Computed values

Rh4LuYb (No. 216) by DFT (r2SCAN) → cell volume per atom 17.1 Å³/atom
Ni7TaAs2 (No. 139) by DFT (r2SCAN) → cell volume per atom 12.8 Å³/atom
ZnSn2F6 (C2/m) by r²SCAN+rVV10 → cell volume per atom 14.3 Å³/atom
C7H6FNO4 (No. 15) by r²SCAN+rVV10 → cell volume per atom 9.6 Å³/atom [experimental value: volume = 10.25 Å³/atom (293 K, diffraction)]
KNF5 (C2/m) by r²SCAN+rVV10 → cell volume per atom 15.2 Å³/atom
ordered Mg0.5Zn2.5Au2 (No. 12) by DFT (r2SCAN) → cell volume per atom 16.0 Å³/atom
CrGeO4 (No. 65) by r²SCAN+U → cell volume per atom 9.5 Å³/atom
Cs3K3CaBr8 (R-3m) by r²SCAN+rVV10 → cell volume per atom 41.9 Å³/atom
Cu2PuP2 (No. 164) by DFT (r2SCAN) → cell volume per atom 17.0 Å³/atom
Y5BTe2 (No. 55) by r²SCAN+rVV10 → cell volume per atom 26.4 Å³/atom
NiHf2AsP (No. 194) by DFT (r2SCAN) → cell volume per atom 16.2 Å³/atom
Nb3YSe6 (No. 193) by DFT (r2SCAN) → cell volume per atom 22.9 Å³/atom
NiSnAs (Pmn21) by DFT (r2SCAN) → cell volume per atom 18.3 Å³/atom
CrSi2-type Sn2Hf by DFT (r2SCAN) → cell volume per atom 22.3 Å³/atom
Ga2YLaO6 (No. 26) by DFT (r2SCAN) → cell volume per atom 11.5 Å³/atom
NiCu2Rb2Cl6 (No. 2) by r²SCAN+U+rVV10 → cell volume per atom 24.1 Å³/atom